Simulation summary

CdCl2-type NiCl2 in R-3m | PBE+D3 (remark: D3 may have made this false) | lattice constant a: 3.453 Å | lattice constant c: 17.057 Å; vs lab value: a = 3.465, c = 17.304 Å (single crystal, single-crystal X-ray diffraction)
AsCV₂ in P6₃/mmc | rev-vdW-DF2 | lattice constant a: 3.098 Å | lattice constant c: 11.329 Å; vs lab value: a = 3.11, c = 11.3 Å (MAX phase)